Computed values

rock salt KCl
functional: GW (G0W0 from PBE)
computed direct gap E<sub>g</sub>,dir: 8.184 eV
experiment: band gap 8.4 eV (rocksalt)

CuAu-ordered Ga<sub>2</sub>PAs (P-4m2, no. 115), -0.5% (001) biaxial strain
functional: HSE06@PBE
computed direct gap E<sub>g</sub>,dir: 1.621 eV
experiment: GaP0.5As0.5 (alloy, F-43m): smallest direct gap 2.04 eV (polycrystal, 1e+17 carriers per cm³, 300 K, electroreflectance)

rutile SnO2 (P42/mnm), -2% uniaxial strain along [001]
functional: r²SCAN
computed direct gap E<sub>g</sub>,dir: 1.726 eV
experiment: unstrained SnO2 (P42/mnm): band gap 3.64 eV

NaLiSbNbS<sub>6</sub> (R3, no. 146), at the lattice parameters of NaLiPNbS<sub>6</sub>
functional: GGA-PBE
computed direct gap E<sub>g</sub>,dir: 0.654 eV

InAlO3 (R32), -2.25% biaxial strain in the (11-20) plane, other dimensions held
functional: HSE06@PBE
computed direct gap E<sub>g</sub>,dir: 4.567 eV

SrBa<sub>2</sub>SeO<sub>6</sub> (R-3, no. 148), at the lattice parameters of Ba<sub>2</sub>SrTeO<sub>6</sub>
functional: GGA-PBEsol
computed direct gap E<sub>g</sub>,dir: 2.103 eV

SnZrSe<sub>4</sub> (P-3m1, no. 164)
functional: vdW-DF-C09
remark: doubtful: the gap is so narrow that the bands may be crossed or inverted
computed direct gap E<sub>g</sub>,dir: 0.894 eV

cubic perovskite ZnRbF<sub>3</sub> (Pm-3m, no. 221)
functional: GW (G0W0 from PBE)
computed direct gap E<sub>g</sub>,dir: 7.910 eV

tausonite (TiSrO<sub>3</sub>), +3% uniaxial strain parallel to [111]
functional: GGA-PBEsol
computed direct gap E<sub>g</sub>,dir: 2.051 eV
experiment: unstrained TiSrO3 (cubic perovskite, Pm-3m): smallest direct gap 3.75 eV (Γ-Γ)

orthorhombic tridymite (SiO<sub>2</sub>) (C222<sub>1</sub>, no. 20), +0.75% uniaxial strain parallel to [100]
functional: HSE06@PBE
computed direct gap E<sub>g</sub>,dir: 7.343 eV
experiment: unstrained SiO2 (P42/mnm): optical gap 8.75 eV (single crystal, 290 K, optical absorption threshold)

Mn<sub>4</sub>ZnCdO<sub>8</sub> (F222, no. 22), +3% (001) biaxial strain
functional: LAK
computed direct gap E<sub>g</sub>,dir: 1.052 eV

InScY<sub>6</sub>N<sub>8</sub> (C2/m, no. 12)
functional: HSEsol
computed direct gap E<sub>g</sub>,dir: 1.582 eV

ZnCdCl<sub>2</sub>Br<sub>2</sub> (Cm, no. 8), +2% (100) biaxial strain
functional: PBE+D3(BJ)
computed direct gap E<sub>g</sub>,dir: 3.108 eV

BaPbZr2O6 (P4/mmm)
functional: PBE0@PBE
computed direct gap E<sub>g</sub>,dir: 5.460 eV

Al<sub>3</sub>ScN<sub>4</sub> (Pm-3m, no. 221)
functional: GLLB-SC
computed direct gap E<sub>g</sub>,dir: 4.149 eV

Ga2PBr (R3m)
functional: PBE0@PBE
computed direct gap E<sub>g</sub>,dir: 2.648 eV

Al4Te2SeS (P3m1)
functional: PBE+D3(BJ)
computed direct gap E<sub>g</sub>,dir: 1.230 eV

InSc<sub>2</sub>Y<sub>2</sub>N<sub>5</sub> (I4/mmm, no. 139), -2.4% (001) biaxial strain
functional: GGA-PBE
computed direct gap E<sub>g</sub>,dir: 0.165 eV

TiZrBa<sub>2</sub>O<sub>6</sub> (Amm2, no. 38), +3% (001) biaxial strain
functional: GGA-PBE
computed direct gap E<sub>g</sub>,dir: 3.008 eV

Ba3Sn2TiO9 (P4/mmm), +1.6% biaxial strain in the (100) plane
functional: HSE
computed direct gap E<sub>g</sub>,dir: 2.975 eV

LaAsO<sub>4</sub> (I4<sub>1</sub>/amd, no. 141), at a pressure of 4 GPa
functional: PBE+D3(BJ)
computed direct gap E<sub>g</sub>,dir: 3.728 eV

K<sub>2</sub>S<sub>3</sub> (Cmc2<sub>1</sub>, no. 36)
functional: GGA-PBE
computed direct gap E<sub>g</sub>,dir: 1.306 eV

ZnMg<sub>2</sub>O<sub>3</sub> (P-3m1, no. 164), -1% uniaxial strain parallel to [0001]
functional: r²SCAN
computed direct gap E<sub>g</sub>,dir: 4.051 eV

GaInSSe, 2D form, +3% in-plane biaxial strain
functional: HSE
computed direct gap E<sub>g</sub>,dir: 2.384 eV

ZnMgGe<sub>2</sub>O<sub>6</sub> (R3, no. 146), +2% (0001) biaxial strain
functional: mBJ
computed direct gap E<sub>g</sub>,dir: 4.625 eV

MgGa2GeN4 (I-4), +3% biaxial strain in the (110) plane
functional: GLLB-SC
computed direct gap E<sub>g</sub>,dir: 2.726 eV

hexagonal LiO, +1.6% uniaxial strain parallel to [11-20]
functional: HSE06@PBE
computed direct gap E<sub>g</sub>,dir: 4.240 eV
experiment: unstrained LiO (P63/mmc): optical gap 3.0 eV (powder, 295 K, UV/Vis diffuse reflectance)

BiLiS<sub>2</sub> (R-3m, no. 166)
functional: revPBE
computed direct gap E<sub>g</sub>,dir: 1.492 eV

SnSSe (C2/m, no. 12), -1% uniaxial strain parallel to [010]
functional: LDA
computed direct gap E<sub>g</sub>,dir: 0.958 eV

AlGa<sub>3</sub>In<sub>2</sub>N<sub>6</sub> (Cm, no. 8), -3% (001) biaxial strain
functional: GGA-PBEsol
computed direct gap E<sub>g</sub>,dir: 1.016 eV

Al<sub>3</sub>InO<sub>6</sub> (R-3, no. 148)
functional: GW (G0W0 from PBE)
computed direct gap E<sub>g</sub>,dir: 6.224 eV

Mo<sub>2</sub>Te<sub>3</sub>S, 2D form
functional: optB88-vdW
computed direct gap E<sub>g</sub>,dir: 1.035 eV